Calculated properties

Sc₂C (I4₁/amd), in the Sc₂O lattice by DFT-PBEsol → density of states within about 0.2 eV of the Fermi level 0.748 states/eV per atom, Drude plasma energy (mean over directions) 2.637 eV, Drude plasma energy (in the basal plane) 2.734 eV, Drude plasma energy (along c) 2.433 eV, resistivity times mean free path, ρλ (mean over directions) 17.19 10⁻¹⁶ Ω m², resistivity times mean free path, ρλ (in the basal plane) 15.27 10⁻¹⁶ Ω m²
BiInSe₃ (R3m) by rVV10 → formation energy -0.42 eV per atom
chalcopyrite AgTlSe₂ (I4̄2d) by DFT-PBEsol (remark: without LO-TO splitting) → highest zone-center phonon frequency 177 cm⁻¹
NaHO (Cmc2₁) by AFQMC → cohesive energy 3.559 eV/atom [lab value: NaHO (Cmcm): cohesive energy = 999.75 kJ/mol (298 K)]
InHHfF₆ (P1) by DFT-HSE06 → lowest optical phonon at the zone centre (negative if imaginary) 31.59 cm⁻¹
TiNH (F-43m), +3% shear strain between [001] and [110] by DFT-HSE06 → lowest optical phonon at the zone centre (negative if imaginary) 187.3 cm⁻¹
SnGe₂O₆ (Ima2) by DFT-HSE06 → calculated smallest direct gap 4.250 eV
awaruite (Ni₃Fe), -1% axial strain in the [110] direction by DFT (LDA) → calculated band gap 0.00 eV
AuCuIn₂Te₄ (I4̄) by DFT-HSE06 → mean electron effective mass 0.05 electron masses
HfZrTi2P2 (I4mm) by HSE12s → volume 16.1 Å³ per atom
antiperovskite Cr₃GaN by MS0 → formation energy -0.04 eV per atom
TiSn3S3Se5 (P3m1) by rev-vdW-DF2 (remark: doubtful: it includes the strain energy of another functional's geometry) → formation energy -0.54 eV per atom
TiZr2S3Se3 (P3m1) by r2SCAN+D3(BJ) (remark: doubtful) → mean electron effective mass 0.93 electron masses
AlB2-type MnB₂ (P6/mmm) by DFT-HSE06 → density of states within about 0.4 eV of the Fermi level 0.087 states/eV per atom, largest spin moment on one atom 3.615 μB [lab value: ordered moment = 2.6 μB (for Mn, 77 K)]
Zr8Fe3Ni (P422) by DFT (LDA) → formation energy -0.24 eV per atom
BaBi2Al2O7 (R32), +0.75% biaxial strain in the (0001) plane by DFT-HSE06 → calculated smallest direct gap 4.786 eV, energy relative to the unstrained cell 0.895 meV/atom, mean in-plane stress, positive in tension 1.065 GPa
ScInW₂N₆ (Pm) by HSEsol → calculated band gap 2.40 eV
t-ZrO₂, strained +1.5% in shear between [100] and [001] by PET-OMAD-S+D3(BJ) (machine-learned potential) → mean lattice thermal conductivity at 300 K 7.028 W/(m K), lattice thermal conductivity across the c axis at 300 K 7.746 W/(m K), lattice thermal conductivity along the c axis at 300 K 5.592 W/(m K), mean lattice thermal conductivity at 300 K with a single isotope of each element 7.065 W/(m K) [lab value: unstrained ZrO2 (tetragonal (Y-TZP), P42/nmc): thermal conductivity = 3 W/(m K) (ceramic, yttria-stabilised); unstrained ZrO2 (tetragonal, P42/nmc): thermal conductivity = 2.5 W/(m K) (ceramic, 293 K, Y2O3-stabilised (Y-TZP)), thermal conductivity = 3 W/(m K) (ceramic, yttria-stabilised (Y-TZP))]
Cd₄ZnTe₅ (Imm2) by Stillinger-Weber (force field) (remark: without LO-TO splitting) → highest zone-center phonon frequency 257 cm⁻¹
NaMgBN₂ (I4̄m2) by SevenNet-0 (machine-learned potential) → formation energy -0.74 eV per atom
CuC4N2H4Cl2 (C2/m), at 6 GPa by vdW-DF2 → volume 10.4 Å³ per atom [lab value: CuC4N2H4Cl2 (C2/m) at ambient pressure: volume = 11.66 Å³/atom (293 K, diffraction)]
K₂BeGeCl₆ (R3) by PET-OMat-S (machine-learned potential) → elastic constant C44 3.86 GPa, Poisson's ratio (Hill average) 0.322, longitudinal speed of sound in a polycrystal 2.592 km/s, transverse speed of sound in a polycrystal 1.329 km/s, elastic Debye temperature 137.8 K
Lu3Zr2N4 (P-3m1) by DFT-PBEsol → formation energy -1.72 eV per atom
RhCu (P4mm), in the PtCu lattice by DFT-PBEsol → calculated band gap 0.00 eV